{"compound": "Sc8TiN6", "space_group": "R-3", "method": "r2SCAN+rVV10", "elongation of the equilibrium shape": 1, "flatness of the equilibrium shape": 1.116}
{"compound": "Y7Mn8SiTe8O48", "space_group": "P1", "method": "r2SCAN+U", "volume [Å³/atom]": 12.2}
{"compound": "ZnBe2Te3", "space_group": "Cc", "method": "r2SCAN+rVV10", "computed band gap [eV]": 2.32}
{"compound": "RbAgSe4", "space_group": "P212121", "method": "r2SCAN+rVV10", "shear modulus [GPa]": 11, "Young's modulus [GPa]": 28}
{"compound": "Sr4V4O11", "space_group": "Pm", "method": "r2SCAN", "remark": "with most of the surface rearranged", "elongation of the equilibrium shape": 1.02, "flatness of the equilibrium shape": 1.13, "share of the equilibrium shape on its main form of face [%]": 22, "mean surface energy of the equilibrium shape [J/m²]": 1.017, "formation energy of a 5 nm particle [eV per atom]": -2.846}
{"compound": "tetragonal TmAgTe2", "method": "r2SCAN", "bulk modulus [GPa]": 48}
{"compound": "InAsSe", "space_group": "Pnma", "system": "interstitial H (H_i)", "method": "the study of a defect in DD-RSH-CAM (with r2SCAN+rVV10's lattice and size correction)", "defect's deepest level by DD-RSH-CAM, from the nearer band edge [eV]": 0.24, "interstitial hydrogen's donor level below the conduction-band bottom, by DD-RSH-CAM [eV]": 0.24, "formation energy of interstitial H⁺ at the valence-band top, from H2 gas, by DD-RSH-CAM [eV]": 0.53}
{"compound": "HgCd3Te4", "space_group": "P-43m", "method": "DD-RSH-CAM with spin-orbit coupling", "computed excess of the least direct gap over the band gap by DD-RSH-CAM [eV]": 0.00}
{"compound": "NaSr7Rh8Te8O48", "space_group": "C2", "method": "r2SCAN", "remark": "the magnetic order is undecided", "largest atomic moment [μB]": 0.58, "magnetisation [T]": 0.10, "lead of parallel spins over the best other order [meV per magnetic atom]": 1}
{"compound": "Ag16Cd8Si7CS32", "space_group": "Cm", "system": "(001) surface", "method": "r2SCAN", "remark": "may be polar", "surface energy [J/m2]": 0.46}
{"compound": "Ag2BeGeSe4", "space_group": "I-4", "method": "HSE06", "computed least direct gap [eV]": 1.74, "computed band gap with spin-orbit coupling [eV]": 1.68, "density [g/cm³]": 5.51, "energy above competing phases [meV/atom]": 0}
{"compound": "LaCu4Si2", "space_group": "Cmmm", "system": "(041) face", "method": "RPBE", "adsorption energy of whole N2 in RPBE [eV]": -0.13}
{"compound": "Ni6InTe2", "space_group": "I4mm", "method": "r2SCAN+rVV10", "elongation of the equilibrium shape": 1, "flatness of the equilibrium shape": 2.43, "share of the equilibrium shape on its main form of face [%]": 51, "mean surface energy of the equilibrium shape [J/m²]": 1.00, "formation energy of a 5 nm particle [eV per atom]": 0.014}
{"compound": "Hf2Mo2C3", "space_group": "R-3m", "method": "r2SCAN", "shear modulus [GPa]": 132, "Young's modulus [GPa]": 339}
{"compound": "Ca2Co3O8", "space_group": "R-3m", "method": "r2SCAN", "elongation of the equilibrium shape": 1.02, "flatness of the equilibrium shape": 1, "mean surface energy of the equilibrium shape [J/m²]": 1.121, "formation energy of a 5 nm particle [eV per atom]": -1.722, "sphericity of the equilibrium shape": 0.95}
{"compound": "BiSc6Se3", "space_group": "P21/m", "system": "(001) face", "method": "r2SCAN", "surface energy [J/m2]": 0.87}
{"compound": "AgIn2AsSe2", "space_group": "I-4m2", "method": "r2SCAN", "net moment [μB/atom]": 0.00}
{"compound": "Ag2CuAsSe4", "space_group": "I-4", "method": "r2SCAN+rVV10", "density [g/cm³]": 5.81, "energy above competing phases [meV/atom]": 34, "cohesive energy [eV/atom]": 3.14}
{"compound": "HoNiHg", "space_group": "Cmcm", "method": "r2SCAN", "remark": "4f moments left out", "net moment [μB/atom]": 0.00}
{"compound": "SrNb4O6", "space_group": "P4/mmm", "system": "interstitial S (S_i)", "method": "r2SCAN", "remark": "with one O atom pushed out of its site, with the framework broken", "binding energy of one added S atom [eV]": 0.49}
{"compound": "Li2CaO2", "space_group": "P-3m1", "system": "neutral O vacancy", "method": "r2SCAN", "change of the net moment by a vacancy [μB]": 0.00}
{"compound": "MgGa2SiN4", "space_group": "Pmn21", "method": "HSE06", "computed band gap [eV]": 4.50}
{"compound": "MnPd6Bi", "space_group": "P4/mmm", "method": "r2SCAN", "density [g/cm³]": 11.66, "energy above competing phases [meV/atom]": 2, "cohesive energy [eV/atom]": 4.06, "states at Fermi level [per eV per atom]": 0.57}
{"compound": "Ag3P11", "space_group": "Cm", "method": "HSE06", "computed band gap [eV]": 1.44}
{"compound": "RbLuO2", "space_group": "R-3m", "method": "r2SCAN", "energy of formation [eV/atom]": -2.95}
{"compound": "Ga12Al3BP16", "space_group": "I-43m", "method": "r2SCANh", "computed band gap with spin-orbit coupling [eV]": 2.24, "density [g/cm³]": 3.77, "energy above competing phases [meV/atom]": 38}
{"compound": "AgCrSe2", "space_group": "R3m", "system": "(10-11) surface", "method": "r2SCAN", "remark": "may be polar", "surface energy [J/m2]": 0.54}
{"compound": "CuPt-ordered GaAlAs2", "system": "(11-20) face", "method": "r2SCAN", "ionization energy [eV]": 5.39}
{"compound": "Mg4TeSe2S", "space_group": "P-4m2", "system": "Na-for-Mg substitution (NaMg)", "method": "the study of a defect (r2SCAN+rVV10, against HSE06's band edges, with one trapped carrier's self-interaction removed)", "defect's formation energy in mid-gap, under the growth that favours it [eV]": 0.66}
{"compound": "Ti4ON3", "space_group": "Pm-3m", "method": "r2SCAN", "energy of formation [eV/atom]": -2.11}
{"compound": "BaPd3Ag2", "space_group": "P6/mmm", "system": "(10-10) face", "method": "r2SCAN", "surface energy [J/m2]": 1.08}
{"compound": "1T-PtSe2", "space_group": "P-3m1", "method": "r2SCAN+D4", "volume [Å³/atom]": 21.6, "experiment": "volume 20.18 Å³/atom (diffraction)"}